First-principles data

We ran WC on NbZn2In [P4/mmm] (on the lattice of NbZn2Al) and found that its density of states within about 0.2 eV of the Fermi energy is 0.214 states/eV per atom and its mean Fermi speed is 7.406 10⁵ m/s.
When Ba2SrTi3O9 [Cm] is calculated with rigid-ion Morse (force field) (remark: doubtful), the lowest zone-center optical phonon frequency (negative if imaginary) is 91.33 cm⁻¹.
We ran SevenNet-l3i5 (machine-learned potential) on Ca4Nb2O9 [P63/m] and found that its G_VRH is 44.78 GPa, its VRH Young's modulus is 116.4 GPa, its second-order elastic constant C11 is 194.5 GPa, its second-order elastic constant C12 is 97.15 GPa, its second-order elastic constant C13 is 52.65 GPa and its second-order elastic constant C33 is 120.4 GPa.
When Nb3Co2NiSi3 [P3m1] is calculated with MACE-MPA-0 (machine-learned potential), the second-order elastic constant C44 is 60.23 GPa, the isotropic Poisson ratio (VRH) is 0.342, the longitudinal sound speed in the polycrystalline material is 5.911 km/s, the polycrystalline transverse sound velocity is 2.900 km/s and the Debye temperature (elastic) is 390.6 K.
When CuInSb [I4mm] is calculated with r2SCAN+SOC, the density of states within about 0.2 eV of the Fermi energy is 0.399 states/eV per atom.
We ran DFT-LDA on C14H14Cl2N2OZn [P-1] (P = 3 GPa) (remark: doubtful) and found that its direction-averaged hole mass mh (harmonic mean) is 1.802 m₀.
We ran DFT (PBEsol) on Ti6Ga2C [P4/mmm] and found that its volume per atom is 14.7 Å3/atom.
We ran DFT (PBEsol) on IrRh5Al8 [P2/m] (under biaxial strain of +0.75% in the (001) plane) and found that its volume per atom is 14.8 Å3/atom.
We ran PET-OMat-S+D3(BJ) (machine-learned potential) on C16Cl8N2 [P-1] (remark: without LO-TO splitting) and found that its highest-frequency Γ mode without LO–TO splitting is 2240 cm⁻¹.
When Sn7Ge5C2 [Cm] is calculated with AM05 (remark: doubtful: it includes the strain energy of another functional's geometry), the E_form is 0.41 eV/atom.
We ran HSE06 hybrid DFT on Ba2UP2O10 [C2/m] and found that its theoretical band gap is 4.37 eV.
We ran SevenNet-l3i5 (machine-learned potential) on TiNbC [R3m] and found that its compression modulus is 133 GPa.
When ScB4N5 [Imm2] is calculated with mTASK, the strong optical absorption onset E_onset at 10 μm⁻¹ is 4.840 eV, the reflectance at 589 nm is 15.68 %, the refractive index n (λ = 589 nm) is 2.308, the imaginary part of the refractive index at 589 nm is 0.072, the refractive index n (λ = 193 nm) is 2.856 and the imaginary part of the refractive index at 193 nm is 0.555.
When V2TeSe6 [P-31m] (fixed Sn2TeSe6 cell) is calculated with LAK, the density of states within about 0.2 eV of the Fermi energy is 0.783 states/eV per atom, the electron spin polarization in an energy window around EF is 62.09 % and the largest on-site spin moment is 1.655 μ_B.
Measurements on K2MnSe2 (Ibam) find a volume of 30.44 Å³/atom (diffraction). We ran r2SCAN meta-GGA on K2MnSe2 [Ibam] (remark: not the ground state) and found that its volume per atom is 30.6 Å3/atom.
We ran HSE06 hybrid DFT on cubic perovskite cesium cadmium fluoride and found that its strong optical absorption onset E_onset at 10 μm⁻¹ is 7.378 eV, its reflectance at 589 nm is 4.182 %, its refractive index n (λ = 589 nm) is 1.514, its imaginary part of the refractive index at 589 nm is 0.000, its refractive index n (λ = 193 nm) is 1.714 and its imaginary part of the refractive index at 193 nm is 0.006.